Calculated properties

Sc₆Fe₂Tl (Immm) by r²SCAN => B_0 67 GPa
MnCo5Al4 (P4/mmm) by r²SCAN => mean E_vac for a set of vacancies 1.61 eV
SrMn3Al9 (C2/m) by r²SCAN => maximum local magnetic moment 2.98 μ_B, J_s 0.00 T, abs(P(E_F)) 0.00 %, E(lowest non-FM order) − E(FM) -5 meV per magnetic atom
PbBi₂Se₄ (R3̄m) by r²SCAN+rVV10 => exfoliation energy 18.6 meV/Å^2
NbPtTe5 (Cmcm) by r²SCAN+rVV10 => B_0 38 GPa
In3AlN4 (Pmn21) by r²SCAN => crystallographic density D_x 6.30 g/cc, energy relative to competing phases 16 meV atom⁻¹, cohesive energy per atom 4.21 eV per atom
Ta₅₄B (P4/mmm), no spin by r²SCAN => atomic volume 17.9 Å3/atom
K₂MgSnS₄(301) surface (I4̄) by r²SCAN (remark: perhaps lowered by a distortion) => surface energy σ 0.45 J m⁻²
Rb2K2OBr2 (I4/mmm), neutral Br vacancy by r²SCAN+rVV10 => total magnetic moment change ΔM upon vacancy formation 1 μ_B
D022-TiGa₃ by GGA-PBEsol => crystallographic density D_x 7.01 g/cc, energy relative to competing phases -50 meV atom⁻¹, D(E_F) 0.35 per eV per atom
Ba2Cu5Si4 (C2/m), (001) surface, slab: large by the study of adsorption in BEEF-vdW (on RPBE's structures) => BEEF-vdW ensemble standard deviation of the H₂O adsorption energy 0.18 eV, BEEF-vdW ensemble standard deviation of the NH₃ adsorption energy 0.21 eV, Bayesian error estimate σ for the difference in H₂O and NH₃ adsorption energies (BEEF-vdW) 0.04 eV
GdPd2Al3 (P6/mmm), neutral Al vacancy, Al-rich by r²SCAN => defect formation enthalpy ΔH_f 2.02 eV
BaPtAs2 (Cmcm), (010) surface by the study of adsorption in HSE06+D4 (starting from r²SCAN's structures) => energy change on hydrogen adsorption using the HSE06 hybrid functional with Grimme's D4 dispersion -0.65 eV, energy change on sulfur adsorption using the HSE06 hybrid functional with Grimme's D4 dispersion -1.90 eV, E_ads(H) − E_ads(S) (HSE06+D4) 1.26 eV
AgCdInS3 (Cc) by derived from a search for surface states (r²SCAN+rVV10) => bulk bandgap retention at the surface with a semilocal functional 99 %
TlSb (C2/m) by r²SCAN+rVV10 => enthalpy of formation 0.01 eV per atom
Cs₆SI₄ (R3̄c) by r²SCAN+rVV10 => elastic shear modulus 6 GPa, tensile modulus 14 GPa
Ga₅As₃Te₃ (Pmm2) by r²SCAN+rVV10 => atomic volume 26.1 Å3/atom
Sr2Pd2Pt2P3 (I-4m2), (112) surface by r²SCAN => E_vac − E_F 3.91 eV
Rb₃PbF₆ (P2₁/c) by HSE => atomic volume 21.9 Å3/atom
Hg2OBr2 (P-1) by r²SCAN, for its lowest face => specific surface energy 0.06 J m⁻², E_vac − E_VBM for this surface 6.96 eV
Ba₂Ni₃ (P3̄m1) by rev-vdW-DF2 => atomic volume 27.1 Å3/atom
Mg₈Al (I4/mmm) by r²SCAN+rVV10 => B_0 43 GPa
NaHSO₄·H₂O (Cc) by r²SCAN+rVV10 => atomic volume 10.3 Å3/atom [measured: volume 10.83 Å³/atom (diffraction)]
Gd₂ZrO₅ (P2₁/c) by HSE => calculated E_gap 5.53 eV
Au₂(SeO₃)₂(SeO₄) (Cmc2₁) by r²SCAN+D4 => elastic shear modulus 20 GPa, tensile modulus 50 GPa
Ca₃Tl₅ (Cmcm) by r²SCAN+rVV10 => enthalpy of formation -0.42 eV per atom
Lu₇Nb₈AlC₁₆ (P1̄), no spin by r²SCAN => enthalpy of formation -0.59 eV per atom
Ta₄BS₅ (C2/m) by r²SCAN+rVV10 => magnetization M 0.00 μB per atom
Ir₂NiSi (I4/mcm) by r²SCAN => magnetization M 0.13 μB per atom
ThOs₂SiC (Cmcm) by r²SCAN => enthalpy of formation -0.58 eV per atom
Cu₂TiSe₃ (C2/m) by r²SCAN+rVV10 => elastic shear modulus 31 GPa, tensile modulus 80 GPa
cubic Laves phase GdNi₂(100) surface by r²SCAN => E_vac − E_F 3.18 eV